PET-MAD-S 1.6 (machine-learned potential) gives hexagonal-diamond Ge in P6_3/mmc, No. 194 a volume of 23.0 Å³/atom. Measurements on Ge (Fd-3m) find a volume of 22.64 Å³/atom (298 K, diffraction). PET-OMat-S (machine-learned potential) gives Sn2MnBa in I4/mmm, No. 139 a volume of 31.7 Å³/atom. DFT-PBEsol predicts that AlGa2YP4 in Cm, No. 8 (pressurized to 1.5 GPa) has a volume of 22.1 Å³/atom. DFT-PBEsol gives CuLi4AsF3 in P6/mmm, No. 191 a volume of 12.6 Å³/atom. DFT (LDA) gives Li2SbNbO6 in R-3, No. 148 a volume of 10.2 Å³/atom. DFT-r2SCAN predicts that PdPt2NiSi4 in Pm (at 4 GPa) has a volume of 14.0 Å³/atom. DFT-r2SCAN predicts that CoIrRuTa in Pmmm, No. 47 (+1.6% strain applied along the [100] axis) has a volume of 13.9 Å³/atom. DFT-PBEsol gives AlScN2 in R-3m, No. 166 a volume of 9.8 Å³/atom. non-SCC DFTB (tight binding) predicts that SiO2 in Pccn, No. 56 has a volume of 13.1 Å³/atom. Measurements on SiO2 (P3221) find a volume of 12.57 Å³/atom (diffraction). DFT-r2SCAN predicts that Hf3CN2 in P6322 (+2.4% biaxial strain in the (0001) plane) has a volume of 12.3 Å³/atom. PET-OMat-S (machine-learned potential) gives θ-Al2O3 in C2/m, No. 12 (-0.8% strain applied along the [010] axis) a volume of 9.6 Å³/atom. Experiment gives unstrained Al2O3 (C2/m) a volume of 9.37 Å³/atom (diffraction). DFT (LDA) gives Mg2AlTaO6 in P4/mmm a volume of 10.9 Å³/atom. rVV10 predicts that MgSn2Cd3O6 in P4mm, No. 99 (pressurized to 3 GPa) has a volume of 15.4 Å³/atom. PET-OMAD-S (machine-learned potential) predicts that Ga3As2Sb in P3m1, No. 156 has a volume of 24.6 Å³/atom. DFT-r2SCAN gives Ti3ZrSi2Ge2 in Pm, No. 6 a volume of 16.1 Å³/atom. PBE+U gives Mn2MgF10 in C2, No. 5 a volume of 13.4 Å³/atom. Stillinger-Weber (force field) gives ZnHgSe2 in R3m, No. 160 a volume of 25.3 Å³/atom. DFT-PBEsol predicts that BiRbK2Cl6 in Fm-3m, No. 225 has a volume of 37.1 Å³/atom. DFT (LDA) predicts that SnSi2 in C2/m, No. 12 has a volume of 23.4 Å³/atom. revPBE gives wurtzite GaP in P6_3mc, No. 186 a volume of 21.3 Å³/atom. As measured, GaP (F-43m) has a volume of 20.24 Å³/atom (diffraction). DFT-PBEsol gives GaAlIn2As4 in Pm, No. 6 a volume of 25.3 Å³/atom. DFT-r2SCAN predicts that CuAl in Pm-3m has a volume of 12.9 Å³/atom. In the lab, CuAl (C2/m) shows a volume of 14.03 Å³/atom (diffraction). DFT-PBE predicts that Ge3Si in R3m, No. 160 has a volume of 23.0 Å³/atom. DFT-PBE gives Fe2Li2PAs in P4mm, No. 99 (without spin polarization) a volume of 14.0 Å³/atom.